[PET-OMat-S (machine-learned potential)] Ga₃P₂As (P3m1): lowest optical phonon frequency at Γ (imaginary shown as negative) = 60.87 1/cm
[SevenNet-0 (machine-learned potential)] Zn₄SnSiO₈ (C2/m): lowest optical phonon frequency at Γ (imaginary shown as negative) = 75.03 1/cm
[GFN1-xTB (tight binding)] ordered Zr₀.₅Ti₀.₅Se₂, 2D sheet, -1.6% biaxial strain in its plane: lowest optical phonon frequency at Γ (imaginary shown as negative) = 56.13 1/cm
[PET-OMat-S (machine-learned potential)] CdHg₂Zn₅Te₈ (Pm): lowest optical phonon frequency at Γ (imaginary shown as negative) = 16.62 1/cm
[MEAM (force field)] CoAl₃ (P4/mmm): lowest optical phonon frequency at Γ (imaginary shown as negative) = 128.1 1/cm
[PBE+D3(BJ)] SbI₃ (P-31m): lowest optical phonon frequency at Γ (imaginary shown as negative) = 37.10 1/cm, mean high-frequency relative permittivity = 7.639, zero-frequency electronic refractive index (directional average) = 2.764 [experimental value: SbI3 (R-3): electronic permittivity 5.3 (in the basal plane), refractive index 2.78 (at 589 nm, 298 K)]
[bond-order (force field)] wurtzite CdSe (P63mc), -0.8% biaxial strain in the (11-20) plane: lowest optical phonon frequency at Γ (imaginary shown as negative) = 59.94 1/cm
[PET-OMat-S (machine-learned potential)] alpha-cristobalite SiO2 (P41212), at 3 GPa: lowest optical phonon frequency at Γ (imaginary shown as negative) = 53.70 1/cm
[r²SCAN] Ga₃AlAs₂Bi₂ (Cm), on the lattice of Ga3AlAs2Sb2: lowest optical phonon frequency at Γ (imaginary shown as negative) = 33.26 1/cm
[SevenNet-l3i5 (machine-learned potential)] Ba₂TiTaO₆ (P4/mmm): lowest optical phonon frequency at Γ (imaginary shown as negative) = 89.26 1/cm
[SevenNet-0+D3(BJ) (machine-learned potential)] Mg₂GeSiO₆ (R3): lowest optical phonon frequency at Γ (imaginary shown as negative) = 230.8 1/cm
[LDA] Cu₂ScGaO₄ (P-3m1): lowest optical phonon frequency at Γ (imaginary shown as negative) = 54.11 1/cm
[PET-MAD-S 1.6 (machine-learned potential)] 4H-SiC, at 2.5 GPa: lowest optical phonon frequency at Γ (imaginary shown as negative) = 191.1 1/cm
[PBEsol] ScInO₃ (R3c), +1% biaxial strain in the (10-10) plane: lowest optical phonon frequency at Γ (imaginary shown as negative) = 136.5 1/cm
[PBEsol] Tl₃SbS₃ (R3m), +1.5% uniaxial strain along [11-20]: lowest optical phonon frequency at Γ (imaginary shown as negative) = 31.03 1/cm
[r²SCAN+SOC] Sc3AlN4 (Cmmm): lowest optical phonon frequency at Γ (imaginary shown as negative) = 180.0 1/cm